Simulation summary

BaMo2P2 (space group Immm, #71) by DFT (r2SCAN) → cell volume per atom 20.8 Å3/atom
LuNi2Pb (space group Fm-3m) by DFT (r2SCAN) → cell volume per atom 16.6 Å3/atom
KSbSnSr3 (space group Pmc2_1, #26) by r²SCAN+rVV10 → cell volume per atom 37.6 Å3/atom
sodium tetrafluoroaluminate (NaAlF4) (space group Pnc2, #30) by DFT (r2SCAN) → cell volume per atom 11.4 Å3/atom; vs experimental value: NaAlF4 (Cmcm): volume 11.86 Å³/atom (293 K, diffraction)